Calculated properties

Calculations on RbCu3I4 in P2, no. 3 with HSE06 yield a calculated least direct gap of 3.33 eV.
Calculations on K2AuAlAs2 in Ibam with HSE06 yield a calculated least direct gap of 0.87 eV.
Calculations on TiSbI3Cl4 in P-3, no. 147 with HSE06 yield a calculated least direct gap of 2.36 eV.
Calculations on K3AcBr6 in C2/m, no. 12 with r2SCAN0 yield a calculated least direct gap of 6.50 eV, a density of 3.31 g/cm³ and an energy above competing phases of 61 meV/atom.
Experiment gives CoP2 (P21/c) a band gap of 0.34 eV (powder, temperature dependence of resistivity). Calculations on CoP2 in P21/c, no. 14 with r2SCAN yield a calculated least direct gap of 0.58 eV.
Calculations on Na2LiAl3P4 in P-4m2 with HSE06 yield a calculated least direct gap of 0.83 eV, a density of 2.22 g/cm³ and an energy above competing phases of 183 meV/atom.
Calculations on K2Na2OCl2 in I4/mmm, no. 139 with HSE06 yield a calculated least direct gap of 3.48 eV.
Calculations on Au2InGaSe4 in I222, no. 23 with HSE06 yield a calculated least direct gap of 1.59 eV.
Calculations on CsAuO in I4/mmm with HSE06 yield a calculated least direct gap of 2.51 eV.
Calculations on Lu4Ag3F15 in P-6, no. 174 with HSE06 yield a calculated least direct gap of 4.76 eV, a density of 7.70 g/cm³ and an energy above competing phases of 23 meV/atom.
With r2SCAN+U, we obtain for Li2CrSiO4 in P-42c a calculated least direct gap of 2.92 eV.
Calculations on Rb2(N3)Br in P4/mbm with HSE06 yield a calculated least direct gap of 5.23 eV.
Calculations on La4OsBrCl3 in P-1 with HSEsol yield a calculated least direct gap of 0.88 eV, a calculated band gap with spin-orbit coupling of 0.77 eV, a density of 5.56 g/cm³ and an energy above competing phases of 24 meV/atom.
Experimentally, SiB3 (Imma) has a band gap of 2.0 eV (diffuse reflectance). With HSE06, we obtain for SiB3 in P2/m, no. 10 a calculated least direct gap of 2.24 eV.
As measured, K2TiO3 (Cmcm) has a density of 3.1 g/cm³ (orthorhombic, 298 K). With HSE06, we obtain for K2TiO3 in Cmcm, no. 63 a calculated least direct gap of 5.28 eV, a density of 3.02 g/cm³ and an energy above competing phases of -33 meV/atom.
With r2SCAN, we obtain for CoFeO3 in Pna21 a calculated least direct gap of 0.47 eV.